Calculated properties

Task: estimate the DFT-r2SCAN result for Sc5In2Si [No. 140].
Answer: magnetisation 0.041 T and spin polarisation at Fermi level 12 %

Q: What does r2SCAN+U give for Rb2Mn(SO4)2·6H2O [No. 14]?
A: The bulk modulus is 25 GPa.

Q: What does DFT-r2SCAN give for Y2Ru2Ir3B4 [Fmmm]?
A: The resistivity times mean free path along worst axis is 19.8 ×10⁻¹⁶ Ω m².

Q: What does r2SCAN+rVV10 give for Y5NiBi2 [No. 62]?
A: The states at the Fermi level per eV per atom of its element (Y 4d) is 0.69, the states at the Fermi level per eV per atom of its element (Ni 3d) is 0.25, the states at the Fermi level per eV per atom of its element (Bi 6s) is 0.010 and the states at the Fermi level per eV per atom of its element (Bi 6p) is 0.086.

Q: What does DFT-r2SCAN give for Li2RuO3 [C2/c]?
A: The hole mass (along b) is 0.67 m_e, the hole mass (along a) is 1.1 m_e and the hole mass (normal to the ab plane) is 50 m_e.

Task: estimate the DFT-r2SCAN result for LaNpO2Te [No. 63].
Answer: magnetisation 0.43 T

Q: What does r2SCAN+U give for Sr2VO4 [No. 33]?
A: The shear modulus is 40.4 GPa, the Young's modulus is 103 GPa, the Poisson ratio is 0.28, the density is 4.67 g/cm³, the hydrostatic bulk modulus is 75.0 GPa and the universal anisotropy index is 0.25.
In experiments on Sr2VO4 (I4/mmm), the bulk modulus is 135 GPa (powder, Vinet fit).

Q: What does DFT-r2SCAN give for YCuGa3 [No. 107]?
A: The nearest neighbours (Cu–Ga) is 2.33 Å and the nearest neighbours (Y–Ga) is 3.05 Å.